Calculated properties

Compound; Symmetry; Case; experiment; Method; Remark; Result
Re3Ir; Pm-3m, cubic; +2% biaxial strain in the (001) plane; -; HSE06; doubtful; energy relative to the unstrained cell 17.37 meV/atom
VPtSe2Te2; Cm; spins up-up-down; -; LDA; -; net magnetic moment 0.0 μB/atom
FeIr8; I4/mmm, tetragonal; +3% biaxial strain in the (001) plane, other dimensions held; -; PBEsol; -; computed band gap 0.0 eV
Au3Sb; Pm-3m, cubic; -; -; MS-PBEl; -; computed band gap 0.0 eV
MoSiGe; P3212; -1.5% biaxial strain in the (11-20) plane; -; TASK; doubtful: the gap is so narrow that the bands may be crossed or inverted; computed band gap 0.1 eV
Hg3Zn3SSe5; P3m1, trigonal; +1.2% biaxial strain in the (0001) plane; -; MACE-MPA-0 (machine-learned potential); -; "energy relative to the unstrained cell 2.030 meV/atom; mean in-plane stress, positive in tension 1.008 GPa"
NbCo2Cu; I4/mmm, tetragonal; -; -; PBEsol; doubtful; lattice constant c 6.602 Å
Pt2Ni3; I4/mmm, tetragonal; -; -; r2SCAN; -; formation energy -0.1 eV/atom
C6H6O7; P2_12_12_1, orthorhombic; -; -; LDA; -; hole mass (harmonic mean over directions) 6.914 m_e
hexagonal diamond Si; -; -; Si (Fd-3m): volume 20.02 Å³/atom (300 K, diffraction); PET-MAD-S 1.6 (machine-learned potential); -; volume 20 Å³/atom
HgZn4SeTe4; Cm, monoclinic; at 3 GPa; -; PBEsol; -; mean electron effective mass 0.07 m_e
Ag2HgSiS4; Pmn21; -; -; r2SCAN; -; computed smallest direct gap 0.924 eV
Ga2SeSTe; Cc, monoclinic; -; -; r2SCAN; -; "shortest distance from Ga to its first shell of neighbours 2.299 Å; longest distance from Ga to its first shell of neighbours 2.568 Å"
Hf4TiW; Amm2; -; -; r2SCAN; -; "lattice constant a 3.350 Å; lattice constant b 4.834 Å; lattice constant c 15.10 Å; density 12.84 g/cm³; mean distance to the nearest neighbour 2.860 Å"
MgHg3Se3Te; Pmm2, orthorhombic; -; -; r2SCAN; -; volume 24 Å³/atom
ScAuPd4; F-43m, cubic; -; -; PET-OMat-S (machine-learned potential); -; bulk modulus 139 GPa
Cu2SnTe3; Imm2, orthorhombic; at 3 GPa; -; r2SCAN; -; density of states within about 0.2 eV of the Fermi level 0.075 states/eV per atom
Ti4MoCu3; P4/mmm, tetragonal; -; -; EAM (force field); -; "elastic constant C44 82.92 GPa; Poisson's ratio (Hill average) 0.325; longitudinal speed of sound in a polycrystal 5.394 km/s; transverse speed of sound in a polycrystal 2.746 km/s; elastic Debye temperature 369.6 K"
Zn3Se2Te; I-4m2, tetragonal; +3% uniaxial strain along [100]; -; MN15-L; -; "onset of strong absorption (10 per μm) 3.104 eV; reflectance at 589 nm 23.44 %; refractive index at 589 nm 2.867; extinction coefficient at 589 nm 0.158; refractive index at 193 nm 1.894; extinction coefficient at 193 nm 2.246"
BaScAlO4; Imma, orthorhombic; -; -; SevenNet-0 (machine-learned potential); -; formation energy -2.9 eV/atom
YLuH2O2S2; Pm, monoclinic; +2.4% biaxial strain in the (001) plane, other dimensions held; -; PBEsol; -; "onset of strong absorption (10 per μm) 3.525 eV; reflectance at 589 nm 18.36 %; refractive index at 589 nm 2.500; extinction coefficient at 589 nm 0.000; refractive index at 193 nm 2.119; extinction coefficient at 193 nm 1.473"
TaW2ReS8; Cm; +2% uniaxial strain along [001], other dimensions held; -; rev-vdW-DF2; -; computed band gap 0.0 eV
AlBi2Se4; R-3m, rhombohedral; -; -; r2SCAN+rVV10; -; density of states within about 0.2 eV of the Fermi level 0.310 states/eV per atom
PSiF7; P-1, triclinic; -; -; rVV10; without LO-TO splitting; highest zone-center phonon frequency 899 cm-1